DFT results

1. Pt3Sc4Zn (space group R-3m, rhombohedral): DFT-r2SCAN volume 17.9 Å³ per atom
2. Cs2CaCrBr6 (space group C2/m): r²SCAN+U+rVV10 hole eff. mass (a direction) 2.4 m_0, b-axis hole mass mh,b 11 m_0
3. CuPd14Sb (space group Amm2, orthorhombic): DFT-r2SCAN plasma energy 3.22 eV, root-mean-square Fermi velocity 2.28 ×10⁵ m/s, bulk resistivity × electron mean free path 13.1 ×10⁻¹⁶ Ω m², lowest plasma frequency ωp 2.50 eV, largest intraband plasma frequency 3.68 eV, electrical resistivity times electron mean free path (ρ·λ) for transport along the best axis 10.2 ×10⁻¹⁶ Ω m²
4. IrNb4Ru4 (space group I4/mmm, tetragonal): DFT-r2SCAN electronic DOS at the Fermi energy 0.61 per eV per atom
5. ordered Hf0.5Zr1.5Ni (space group Fmm2, orthorhombic): DFT-r2SCAN plasma energy 2.73 eV, root-mean-square Fermi velocity 2.42 ×10⁵ m/s, bulk resistivity × electron mean free path 17.3 ×10⁻¹⁶ Ω m², lowest plasma frequency ωp 2.53 eV, largest intraband plasma frequency 3.05 eV, electrical resistivity times electron mean free path (ρ·λ) for transport along the best axis 13.9 ×10⁻¹⁶ Ω m²
6. MgPd3Y3 (space group Cmcm, orthorhombic): DFT-r2SCAN average atomic basin volume of yttrium from Bader analysis 17.1 Å3, average atomic basin volume of magnesium from Bader analysis 8.2 Å3, average atomic basin volume of palladium from Bader analysis 31.9 Å3
7. Mo7Ti (space group P4/mmm, tetragonal): DFT-r2SCAN mean Bader charge on titanium atoms 1.19 e, mean Bader charge on molybdenum atoms -0.17 e
8. Cu5Sc2Zn12 (space group R-3m, rhombohedral): DFT-r2SCAN unscreened intraband plasma energy 4.45 eV, smallest principal Drude plasma energy ħω_p 4.16 eV, lowest bulk plasmon energy 12.92 eV, LSPR quality factor −ε′/ε″ (λ = 633 nm) 0.71, opaque-surface solar absorptance α_sol 32 %, T_vis of a 10 nm film 36 %
9. HfMg4Pt15 (space group P4/mmm, tetragonal): DFT-r2SCAN Re(ε) at 633 nm 4.8, absorptive part ε2 of the complex permittivity for 633 nm light 27
10. CuIr5Sc6 (space group Cmmm, orthorhombic): DFT-r2SCAN formation energy per atom -0.99 eV atom⁻¹
11. C2H7IN6 (space group Pna21): r²SCAN+rVV10 volume 11.8 Å³ per atom [expt.: volume 12.54 Å³/atom (200 K, diffraction)]
12. C6H4B2Cl6N2Se (space group C2/c): r²SCAN+rVV10 shifted to the HSE06 gap n at 589 nm along the indicatrix axis 50° from the crystallographic c axis 1.74, principal refractive index at 589 nm (13° from a) 2.10, index of refraction for b-polarized light (589 nm) 2.43
13. D022 vanadium trialuminide (space group I4/mmm, tetragonal): DFT-r2SCAN ρλ figure of merit along the worst transport axis 108 ×10⁻¹⁶ Ω m²
14. rubidium ozonide (RbO3) (space group P21/c, monoclinic): DFT-r2SCAN formation energy per atom -0.67 eV atom⁻¹
15. K4AgCu3F12 (space group I4/mmm): r²SCAN+U mean Bader charge on potassium atoms 0.90 e, mean Bader charge on silver atoms 1.18 e, mean Bader charge on copper atoms 1.46 e, mean Bader charge on fluorine atoms -0.76 e
16. F5LiRbTl (space group C2/c, monoclinic): DFT-r2SCAN average electron effective mass 0.93 m_0
17. InSe (space group I4/mmm): DFT-HSE06 computed minimum direct band gap 1.37 eV, computed SOC-corrected band gap 0.13 eV, computed Eg^dir (with SOC) 1.32 eV [expt.: InSe (hexagonal layered): smallest direct gap 1.4 eV; InSe (phase not stated): band gap 1.3 eV (298 K, direct, bulk)]
18. BiCr2IrO8 (space group Cmmm, orthorhombic): r²SCAN+U bulk-to-shear modulus ratio 2.07, vl 6.60 km s⁻¹, transverse elastic wave velocity vt 3.57 km s⁻¹, mean sound speed 3.99 km s⁻¹, Debye temperature (ΘD) 534 K, minimal lattice thermal conductivity (k_min) 1.5 W/m·K
19. GaIr4Sc3 (space group Pmmm, orthorhombic): DFT-r2SCAN main component Vzz of the EFG tensor at Ga 2.81 ×10²¹ V/m², ηQ(Ga) 0.73, absolute value of eQV_zz/h at the gallium nucleus 11.6 MHz, frequency of the uppermost Ga NQR line 6.32 MHz
20. La4NiRu2 (space group Fdd2, orthorhombic): DFT-r2SCAN main component Vzz of the EFG tensor at Ni -4.45 ×10²¹ V/m², ηQ(Ni) 0.53, absolute value of eQV_zz/h at the nickel nucleus 17.4 MHz, frequency of the uppermost Ni NQR line 9.12 MHz, main component Vzz of the EFG tensor at Ru -9.53 ×10²¹ V/m², ηQ(Ru) 0.16
21. manganous sulfide (MnS) (space group Amm2, orthorhombic): DFT-r2SCAN average atomic basin volume of manganese from Bader analysis 12.8 Å3, average atomic basin volume of sulfur from Bader analysis 29.2 Å3
22. Ca6IrPdSr2 (space group Fm-3m, cubic): DFT-r2SCAN bulk modulus B 28 GPa
23. CeAg2Ge2 (space group I4/mmm): DFT-r2SCAN L* value 76, a* (CIELAB colour) 1, CIELAB b* (+ yellow, − blue) 2, metric chroma C*ab 3
24. monazite-type cerous arsenate: r²SCAN+U shifted to the HSE06 gap index of refraction for b-polarized light (589 nm) 1.82, refractive index n for 589 nm light polarised almost normal to the a–b plane 1.82, principal refractive index at 589 nm (5° from a) 1.86 [expt.: refractive index 1.825 (gasparite, monazite type, at 589 nm, middle principal value, natural mineral)]
25. LiO6PPu (space group P-1, triclinic): r²SCAN+U average atomic basin volume of lithium from Bader analysis 3.3 Å3, average atomic basin volume of plutonium from Bader analysis 14.8 Å3, average atomic basin volume of phosphorus from Bader analysis 2.8 Å3, average atomic basin volume of oxygen from Bader analysis 16.1 Å3
26. AuBr2Cs4I (space group P2/m, monoclinic): r²SCAN+rVV10 volume 49.2 Å³ per atom
27. HfNi2O6Sn (space group R3, rhombohedral): r²SCAN+U electron effective mass mn* (density of states) 0.35 m_0, Nc at 300 K 5.1e+18 cm⁻³, splitting between the lowest CB and the next like-spin CB 0.59 eV, opposite-spin CB edge relative to the overall CB minimum 0.01 eV, valence-band hole effective mass 4.7 m_0, mdh* 12 m_0
28. TaNiB (space group Cmcm): DFT-r2SCAN imaginary part of the interband dielectric function at 0.5 eV 32, imaginary part of the interband dielectric function at 0.75 eV 32, imaginary part of the interband dielectric function at 1 eV 30, imaginary part of the interband dielectric function at 1.25 eV 31, imaginary part of the interband dielectric function at 1.5 eV 29, imaginary part of the interband dielectric function at 2 eV 23
29. CoNi2Se4 (space group Cm, monoclinic): DFT-HSE06 computed electronic band gap 0.00 eV
30. B6Co21Sb2 (space group Fm-3m, cubic): DFT-r2SCAN L* value 79, a* (CIELAB colour) 0.00, CIELAB b* (+ yellow, − blue) 3, metric chroma C*ab 3
31. Pd5Bi4 (space group C2/m): DFT-r2SCAN (remark: metallic, and in good metals electrons carry most of the heat) bulk-to-shear modulus ratio 5.02, vl 3.35 km s⁻¹, transverse elastic wave velocity vt 1.33 km s⁻¹, mean sound speed 1.50 km s⁻¹, Debye temperature (ΘD) 163 K, minimal lattice thermal conductivity (k_min) 0.44 W/m·K
32. Cu2ScTe3 (space group C2/m, monoclinic): r²SCAN+rVV10 optical reflectivity R at 450 nm 33 %, optical reflectivity R at 550 nm 33 %, optical reflectivity R at 633 nm 32 %, optical reflectivity R at 650 nm 31 %